According to GAM, trigonal RuCu3Al6 [#156] (under +3.6% shear between [1-100] and [0001]) has a N(E) within ~0.2 eV of EF of 0.218 states/eV per atom, an E_strain of 4.458 meV per atom and a shear stress τ of 2.549 GPa.

At the MACE-MPA-0 (machine-learned potential) level, orthorhombic SrRuN3 [#63] shows an E_f of -0.26 eV atom⁻¹.

According to r2SCAN+D3(BJ), triclinic C3S8 [#2] (4.5 GPa) has a d_max from C to its first coordination shell of 1.719 Å and a (V − V0)/V0 of -16.84 %.

According to vdW-DF2, cubic V12Sn2SiGe [#202] has a V/N of 15.1 Å³ per atom.

At the DFT-PBEsol level, trigonal CsPdO6Br [#149] (remark: without LO-TO splitting) shows a maximum zone-center phonon frequency (no LO-TO splitting) of 647 cm⁻¹.

According to DFT-PBEsol, tetragonal Ba2Mg3Sb2O2 [#139] (keeping the Ba2Mn3Sb2O2 lattice) has a calculated band-gap energy of 0.52 eV.

At the DFT (LDA) level, tetragonal RaCrS2 [#129] (+4.5% biaxial strain in (001), no Poisson relaxation) shows an E_strain of 47.37 meV per atom and a mean in-plane stress (negative in compression) of 6.436 GPa.

At the DFT-PBEsol level, monoclinic Sc2Ge2O7 [#12] (keeping the Sc2Si2O7 lattice) (remark: doubtful) shows a hole effective mass (harmonic mean over directions) of 1.672 m₀.

At the DFT-r2SCAN level, monoclinic ordered Mg0.5Hg0.5Se [#12] shows a V/N of 22.3 Å³ per atom.

At the OFR2 level, trigonal Sc3Sb2Te [#164] shows a V/N of 24.9 Å³ per atom.

According to GW (G0W0 from r2SCAN), 4H-SiC [#186] (under +4.5% shear between [1-100] and [11-20]) has a calculated band-gap energy of 2.88 eV. When unstrained SiC (4H, P63mc) is measured, the band gap is 3.26 eV (indirect).

At the N12 level, Zr2Ti4TaMoGe4 [I4mm] shows a V/N of 16.4 Å³ per atom.

According to DFT-PBEsol, monoclinic Nb2GeO6 [#15] has a V/N of 12.5 Å³ per atom.

At the PET-OMAD-S (machine-learned potential) level, rhombohedral V4TiC5 [#166] (+2% biaxial strain in (0001), no Poisson relaxation) shows an E_strain of 13.76 meV per atom and a mean in-plane stress (negative in compression) of 12.05 GPa.

At the DFT-HSE06 level, CaHfN2 [P4/nmm] (remark: doubtful) shows an electron effective mass of 0.35 m₀.

At the DFT-r2SCAN level, monoclinic HfCr2N [#8] (remark: doubtful) shows a calculated band-gap energy of 0.00 eV.

According to CAM-B3LYP+SOC, hexagonal TlLuTe2 [#194] has a calculated band-gap energy of 2.75 eV.

At the GFN1-xTB (tight binding) level, TaWMo2Se8 [P-6m2] (+1.5% biaxial strain in the (0001) plane) (remark: doubtful: it relaxed to a cell whose proportions differ from the given one's by over 8%) shows a N(E) within ~0.4 eV of EF of 0.354 states/eV per atom, an E_strain of 4.542 meV per atom and a mean in-plane stress (negative in compression) of 2.421 GPa.

According to PET-OMat-S (machine-learned potential), cubic MgCo6GaC2 [#225] (uniaxial strain ∥ [111]: +3%, transverse dimensions constant) has an E_strain of 8.862 meV per atom and a σ (uniaxial, tension positive) of 8.679 GPa.

At the WC level, BiInS3 [R3m] shows a calculated band-gap energy of 1.17 eV. In experiments on BiInS3 (Pnma), the band gap is 1.3 eV (film, 500 nm, optical absorption).

According to PET-OMat-S (machine-learned potential), W5V2 [I4/mmm] has an elastic tensor component C44 of 79.48 GPa, a νH of 0.331, a polycrystalline P-wave velocity of 4.986 km/s, a S-wave velocity of the polycrystalline material of 2.506 km/s and a θD from the mean sound velocity of 336.1 K.

According to TM, monoclinic Ag10AlCd [#12] (ε_biax = -1.5% in the (010) plane) has a N(E) within ~0.4 eV of EF of 0.281 states/eV per atom.

At the revTPSS level, NbAu6Ag [C2/m] (-3.6% uniaxial strain along [001]) shows a N(E) within ~0.2 eV of EF of 0.459 states/eV per atom.

At the DFT-PBEsol level, orthorhombic ZrCrRh2 [#47] shows an E_f of -0.40 eV atom⁻¹.

According to SevenNet-l3i5 (machine-learned potential), orthorhombic SrSnO3 [#74] (ε_biax = -2% in the (100) plane) has a V/N of 13.4 Å³ per atom. Experimentally, unstrained SrSnO3 (Pnma) has a volume of 13.07 Å³/atom (diffraction).

At the DFT-PBEsol level, hexagonal CrPtAl [#194] (remark: not the ground state) shows a N(E) within ~0.2 eV of EF of 0.674 states/eV per atom, a spin polarisation of the electronic states near the Fermi level of 12.40 %, a G_Hill of 52.75 GPa, a VRH-averaged elastic modulus E of 140.7 GPa, an elastic tensor component C11 of 306.3 GPa and an elastic tensor component C12 of 161.1 GPa.

At the HSE06+D3 level, monoclinic MgGeO3 [#11] (under uniaxial strain of +1.5% in the [010] direction) shows an electron effective mass of 0.39 m₀.

At the DFT-r2SCAN level, cubic NiZn7 [#225] (ε_biax = -3.6% in the (111) plane) shows a lattice parameter a of 7.438 Å, a ρ of 8.368 g cm⁻³, a mean nearest-neighbour distance of 2.561 Å, a shortest center-to-vertex distance in the Ni coordination polyhedron of 2.561 Å, a d_max from Ni to its first coordination shell of 2.696 Å and an out-of-plane strain normal to (111) of 3.935 %.

According to SCAN, trigonal AlSiO3 [#162] (under uniaxial strain of +1% in the [1-100] direction) has a hole effective mass (harmonic mean over directions) of 0.847 m₀.

According to DFT (LDA), orthorhombic Ta3Co5 [#65] has a N(E) within ~0.2 eV of EF of 0.924 states/eV per atom.

According to GFN1-xTB (tight binding), tetragonal WPt7 [#139] has a V/N of 17.2 Å³ per atom.

At the DFT-HSE06 level, Fe3Co2Pt4Ni3 [P2/m] shows a net magnetization of 1.55 Bohr magnetons per atom.